PBEsol+SOC gives SmCoSi (space group P4/nmm, no. 129) (P = 9 GPa) a net magnetic moment μ of 1.93 μB/atom. PET-OMat-S (machine-learned potential) gives MoPtAu (space group Cmmm, no. 65) an incompressibility of 185 GPa. PET-OMat-S (machine-learned potential) gives Ta2Nb2CrN5 (space group P-6m2) a heat of formation of -1.00 eV per atom. MACE-MPA-0 (machine-learned potential) predicts that fluorite calcium fluoride (under uniaxial strain of +1% in the [111] direction) has a mean atomic volume of 14.2 Å³/atom. In the lab, unstrained CaF2 (Fm-3m) shows a volume of 13.50 Å³/atom (100 K, diffraction). r²SCAN+rVV10 predicts that SnPbSeTe (space group P4/nmm) (-0.75% biaxial strain in the (001) plane) has a reflectance at 589 nm of 55.51 %, a real part of the complex refractive index at 193 nm of 1.129 and an extinction coefficient at 193 nm of 1.570. MS-PBEl gives Hf₂TiSe₃Te₃ (space group P3m1, no. 156) (remark: doubtful: it includes the strain energy of another functional's geometry) a heat of formation of -1.04 eV per atom. DFT (r2SCAN) predicts that RuGe₄ (space group P3₁21, no. 152) has an incompressibility of 110 GPa. DFT (PBEsol) gives Co₄Ga₃Ge (space group P4/mmm, no. 123) a net magnetic moment μ of 0.18 μB/atom. rVV10 predicts that InBi₃STe₅ (space group Cm, no. 8) has an electron effective mass of 0.15 m_0. vdW-DF-C09 gives CrPSe₄ (space group C2/m, no. 12) an average DOS within approximately ±0.2 eV of the Fermi level of 0.452 states/eV per atom, a spin polarization ratio near the Fermi energy of 43.01 % and a maximum spin magnetic moment on a single atom of 2.520 μB. DFT (PBEsol) gives CeFeGe2 (space group Cmcm) a heat of formation of -0.55 eV per atom. hybrid DFT (HSE06) predicts that SrCaIrPtSn4 (space group Amm2) has an average DOS within approximately ±0.2 eV of the Fermi level of 0.302 states/eV per atom.